Calculated properties

RuO2 (P42/mnm); rVV10; volume per atom 10.9 Å3/atom; vs expt.: volume = 10.45 Å³/atom (diffraction)
palmierite-type strontium phosphate; r2SCAN0; volume per atom 12.6 Å3/atom; vs expt.: volume = 12.69 Å³/atom (diffraction)
Ru4LaSb12 (#204); revPBE+D3; volume per atom 23.1 Å3/atom
AlN (F-43m); r2SCAN0; volume per atom 10.3 Å3/atom; vs expt.: AlN (P63mc): volume = 10.43 Å³/atom (diffraction)